First-principles data

Crystal, Symmetry, Theory, Average volume per atom [Å³ per atom], measured
Y4Ga12Al, Im-3m, DFT (r2SCAN), 19.1, -
B2LaPt6, P6/mmm, DFT (r2SCAN), 16.9, -
AuGaNi, Cmcm, DFT (r2SCAN), 14.6, -
La2Pd12As7, P-3, DFT (r2SCAN), 17.4, -
CoNi5V2, Pbam, DFT (r2SCAN), 10.9, -
Be2CdF8K, C2/m, DFT (r2SCAN), 12.4, -
Ba2PdAu3Bi4, P-4m2, r2SCAN+rVV10, 28.0, -
GaO, P41212, DFT (r2SCAN), 16.0, -
AgO4S, I-4, DFT (r2SCAN), 13.5, -
Ni3Si, I4/mmm, DFT (r2SCAN), 10.4, -
CaNa2O4Zr, P2/m, DFT (r2SCAN), 12.9, -
Hf2WAl, P4/mmm, DFT (r2SCAN), 18.6, -
Ga2Pt2ScY, P-3m1, DFT (r2SCAN), 18.5, -
BaP14Zn, Pnma, DFT (r2SCAN), 21.6, -
K3Os2P3, P21/m, DFT (r2SCAN), 23.8, -
La2Ni9Sb, Cmmm, DFT (r2SCAN), 14.8, -
MgAg2Zn, P4/mmm, DFT (r2SCAN), 16.6, MgAg2Zn (Fm-3m): volume 16.78 Å³/atom (diffraction)
Ir5Ti2V, Pbam, DFT (r2SCAN), 14.3, -
GaIr2Sc3, P4/mmm, DFT (r2SCAN), 17.2, -
PdV3, Cmmm, DFT (r2SCAN), 13.8, PdV3 (Pm-3n): volume 13.96 Å³/atom (diffraction)
Na2PaTe3, C2/m, r2SCAN+rVV10, 32.2, -
CoGe3, Cmce, DFT (r2SCAN), 15.5, -
HO2Pm, P21/m, DFT (r2SCAN), 12.3, -
Y6Cu2Zn, Immm, DFT (r2SCAN), 25.7, -